First-principles data

We ran r²SCAN on orthorhombic AcNiGe2 (No. 63) and found that its average volume per atom is 21.0 Å3/atom.
We ran r²SCAN on hexagonal Zr5Ir3Si (No. 193) and found that its average volume per atom is 18.7 Å3/atom.
We ran r²SCAN on orthorhombic KCaBi (No. 62) and found that its average volume per atom is 37.9 Å3/atom.
Experimentally, CaAu2O4 (I41/a) has a volume of 12.86 Å³/atom (diffraction). When tetragonal CaAu2O4 (No. 88) is calculated with r2SCAN+rVV10, the average volume per atom is 12.8 Å3/atom.
We ran r2SCAN+rVV10 on orthorhombic ZnAl3As3I2 (No. 20) and found that its average volume per atom is 27.0 Å3/atom.
When NbGeSb (I4/mmm) is calculated with GGA-PBE, the average volume per atom is 19.6 Å3/atom.
Measurements on CuMoO4 (P-1) find a volume of 11.13 Å³/atom (diffraction). We ran r2SCAN+U on CuMoO4 (I-4) and found that its average volume per atom is 15.8 Å3/atom.
In experiments on GeS (Pnma), the volume is 20.48 Å³/atom (diffraction). We ran rev-vdW-DF2 on orthorhombic GeS and found that its average volume per atom is 20.9 Å3/atom.
We ran r²SCAN on tetragonal ZrCu4Al8 (No. 139) and found that its average volume per atom is 14.9 Å3/atom.
In experiments on Hf2Pd (I4/mmm), the volume is 19.48 Å³/atom (diffraction). When Hf2Pd (I4/mmm) is calculated with r²SCAN, the average volume per atom is 19.3 Å3/atom.
When ZnO (P63mc) is measured, the volume is 11.90 Å³/atom (293 K, diffraction). We ran r2SCAN+rVV10 on B3 ZnO and found that its average volume per atom is 11.7 Å3/atom.
We ran r2SCAN+rVV10 on rhombohedral ZrF (No. 166) and found that its average volume per atom is 16.3 Å3/atom.